Q: What does r²SCAN give for Ba5Sr (P63/mmc, no. 194)?
A: The crystallographic density Dx is 3.31 g/cm3 and the E_coh is 1.96 eV atom⁻¹.

Task: estimate the r2SCAN+DMFT on the frontier bands at 600 K, paramagnetic result for RuOF2 (Cmc21) (bands: r2scan, kelvin: 600).
Answer: paramagnetic gap from DMFT on the frontier bands 2.7 eV and long-lived local moment along one axis from paramagnetic DMFT on the frontier bands 2 μ_B

Q: What does r²SCAN give for AlLi3 (P63/mmc, no. 194) (spin polarisation off)?
A: The crystallographic density Dx is 1.14 g/cm3, the E_coh is 2.12 eV atom⁻¹ and the total density of states (TDOS) at EF is 0.44 per eV per atom.

Q: What does r2SCAN+rVV10 give for Cl6STl2 (Fm-3m, no. 225)?
A: The computed Eg (direct) is 2.36 eV.

Q: What does r2SCAN+rVV10 give for Ti3Ta2Tc3 (P4mm)?
A: The volume is 16 Å^3/atom.

Q: What does r²SCAN give for CsF4Ni (Pbam, no. 55)?
A: The volume is 15 Å^3/atom.

Q: What does PBE give for FeSbZr (F-43m, no. 216)?
A: The volume is 20 Å^3/atom.

Task: estimate the r²SCAN result for Be3FeRu2 (P63/mmc, no. 194).
Answer: crystallographic density Dx 7.77 g/cm3, E_coh 4.95 eV atom⁻¹ and total density of states (TDOS) at EF 0.83 per eV per atom

Q: What does r2SCAN+rVV10 give for F6NiV (R-3, no. 148)?
A: The net magnetization is 0.0 μB per atom.

When Ca2Mg(PO4)2·2H2O (P-1) is measured, the density is 2.955 g/cm³ (collinsite, single crystal, calculated from X-ray cell).
Task: estimate the HSE06 result for Ca2Mg(PO4)2·2H2O (P-1, no. 2).
Answer: computed Eg (direct) 7.54 eV, crystallographic density Dx 2.94 g/cm3 and energy relative to competing phases 0 meV/atom

Task: estimate the r2SCAN+rVV10 result for AgCsKSb (P21/m, no. 11).
Answer: volume 37 Å^3/atom

Task: estimate the r2SCAN+rVV10 result for KMn2Se3 (C2/m, no. 12).
Answer: highest magnetic moment on any atom 3.99 μ_B and μ_0M_s 0.00 T

Q: What does r2SCAN+rVV10 give for BrCl5K2Ti (I4mm, no. 107)?
A: The crystallographic density Dx is 2.71 g/cm3, the energy relative to competing phases is 4 meV/atom and the E_coh is 3.71 eV atom⁻¹.

In the lab, CsNdZnTe3 (Cmcm) shows a volume of 36.83 Å³/atom (153 K, diffraction).
Q: What does r2SCAN+rVV10 give for CsNdZnTe3 (Cmcm)?
A: The volume is 37 Å^3/atom.

Task: estimate the r²SCAN result for La3V2N6 (I4/mmm) (remark: metallic, and in good metals electrons carry most of the heat).
Answer: electronic thermal conductivity κe at 300 K estimated using the Wiedemann-Franz law 10.00 W/m·K, average sound velocity vm 4.02 km/s, maximum speed of sound in any direction 7.39 km/s, slowest speed of sound in any crystal direction 2.98 km/s, polycrystalline acoustic impedance 42.9 MRayl and amorphous limit of the lattice thermal conductivity at 300 K from the Cahill model 1.12 W/m·K

Task: estimate the PBE against the same mixture result for B2Fe2Y (I4/mmm, no. 139) (compare: mixture).
Answer: formation energy from competing phases (GGA-PBE) -66 meV/atom

In experiments on FeMnO4Si (olivine, Pnma), the density is 4.1 g/cm³ (printed as specific gravity).
Task: estimate the r2SCAN+U result for FeMnO4Si (Cmc21, no. 36).
Answer: crystallographic density Dx 4.49 g/cm3 and energy relative to competing phases 36 meV/atom

Task: estimate the r2SCAN+rVV10 result for F6MgSi (R-3, no. 148).
Answer: G-modulus 12.5 GPa and tensile modulus 33.3 GPa

As measured, TiBr3 (R-3) has a volume of 28.21 Å³/atom (diffraction).
Q: What does r2SCAN+rVV10 give for TiBr3 (R-3)?
A: The volume is 28 Å^3/atom.

Task: estimate the PET-MAD, by heating in classical dynamics result for O11SrTa4 (Cmmm, no. 65) (temperature: 1200).
Answer: temperature of the first symmetry change of the time-averaged structure in molecular dynamics with a universal interatomic potential 112 K

Q: What does r²SCAN give for TlCuMn3S4 (Cmme)?
A: The formation enthalpy is -0.8 eV atom⁻¹.

Q: What does r2SCAN+rVV10 fit to orders, Monte Carlo give for AsMn2TeTl (I4mm, no. 107) (transition: Néel)?
A: The T_N (fit to magnetic configurations) is 458 K.

Q: What does r²SCAN give for As2Li4Pt (Pnnm, no. 58)?
A: The formation enthalpy is -0.6 eV atom⁻¹.

Task: estimate the r²SCAN result for FeBe2H6 (Fm-3m).
Answer: crystallographic density Dx 2.84 g/cm3 and E_coh 2.78 eV atom⁻¹

Task: estimate the r2SCAN+rVV10 result for MnRu4Sb2Ti (P4/mmm, no. 123).
Answer: highest magnetic moment on any atom 3.96 μ_B, μ_0M_s 0.48 T, absolute DOS spin polarization at EF 99 % and ferromagnetic stabilization energy relative to the lowest competing magnetic order 33.2 meV per magnetic atom

Q: What does r²SCAN give for BaBeO4Ti (P63, no. 173)?
A: The crystallographic density Dx is 4.24 g/cm3, the energy relative to competing phases is 74 meV/atom and the E_coh is 6.34 eV atom⁻¹.

Q: What does r²SCAN give for CuMg2Mn3O8 (Cm, no. 8)?
A: The net magnetization is 0.7 μB per atom.

Q: What does HSE06 give for AgAsCs2I6 (Fm-3m, no. 225)?
A: The computed bandgap is 0.9 eV.

Task: estimate the r2SCAN+rVV10 result for Rb2AgPS4 (P-1).
Answer: crystallographic density Dx 3.41 g/cm3, energy relative to competing phases 0 meV/atom and E_coh 3.48 eV atom⁻¹

Q: What does r2SCAN+U give for melilite-type Ba2CoO7Si2?
A: The highest magnetic moment on any atom is 2.54 μ_B, the μ_0M_s is 0.00 T and the ferromagnetic stabilization energy relative to the lowest competing magnetic order is -3 meV per magnetic atom.

Task: estimate the r²SCAN result for Cl5ScSr (P21/c, no. 14).
Answer: volume 29 Å^3/atom

Task: estimate the PBEsol result for InNSm3 (Pm-3m, no. 221).
Answer: f-electron excitation energy to the unoccupied bands in the Hubbard-I approximation 5.4 eV